Simulation summary

Q: What does DFT (LDA) give for Ge2In2O5 in P-3m1 (remark: doubtful: it includes the strain energy of another functional's geometry)?
A: The enthalpy of formation is -1.2 eV per atom.

Q: What does HSE06@PBE give for ordered MoSe0.25Te1.75 in P3m1?
A: The calculated lowest direct band-gap energy E_dir is 1.069 eV.

Task: estimate the DFT-PBE result for ordered Cd0.5Mg0.5SnO3 in R3 (under biaxial strain of +1.2% in the (11-20) plane).
Answer: unit-cell parameter c 14.82 Å, crystal density 6.127 g/cc, average nearest-neighbor distance 2.094 Å, min. O–1NN distance 2.065 Å, longest O bond length in the first coordination shell 2.283 Å and strain component in the direction normal to (11-20) -0.896 %

Task: estimate the DFT-PBE result for CsMnI3 in P63/mmc (shear strain of +3.6% between the [1-100] and [0001] directions).
Answer: largest on-site spin moment 4.224 μB, E(ε) − E(0) 0.154 meV/atom and τ 0.034 GPa
In the lab, unstrained CsMnI3 (P63/mmc) shows an ordered moment of 3.7 μB (powder, for Mn, neutron diffraction).